First-principles data

crystal; space group; case; functional; theoretical E_gap [eV]; experimental value
NbNi2Si3; P-4m2; using the VNi2Si3 cell parameters; HISS; 0.0; -
orthorhombic Ga2Se3; Imm2; -; GGA-PBEsol; 0.5; Ga2Se3 (Cc): band gap = 2.28 eV (optical absorption edge)
zinc blende beryllium telluride; -; under uniaxial strain of -1.5% in the [001] direction; N12-SX; 2.6; unstrained BeTe (F-43m): band gap = 2.8 eV
B2 NiAl; Pm-3m; -; HISS; 0.0; band gap = 0 eV (CsCl structure, metallic, no gap)
Au2InSn; Pm; -; GGA-PBEsol; 0.0; -
cesium hexafluoroniobate (CsNbF6); R-3m; -; GGA-PBEsol; 5.6; -
Ca5SeS3Te; Cm; using the Sr5SeS3Te cell parameters; HSE06; 3.3; -
Ga2SeS; R3m; -; TASK; 2.3; -
InAl2P3; Imm2; +2.4% biaxial strain in the (001) plane, other dimensions held; M05; 3.2; -
pyrite-type tin dioxide; Pa-3; [110]–[001] shear strain: +1.5%; HISS; 4.1; unstrained SnO2 (phase not stated): band gap = 3.6 eV (macroscopic bulk)
SiSSe; C2/m; -3% biaxial strain in the (001) plane; DD-r2SCANH; 4.2; -
Hf3TaC2N2; P4/mmm; -; HSE06; 0.0; -
3R-WS2; R3m; -; LDA; 1.1; optical gap = 2.07 eV (3R)
zinc blende beryllium sulfide; F-43m; -; HSE06; 4.1; band gap = 5.5 eV
TaBTe; R-3m; -; HSE06+D3(BJ); 0.0; -
InAlPAs; Pmm2; +1.5% strain along [001], no Poisson relaxation; GGA-PBEsol; 0.8; -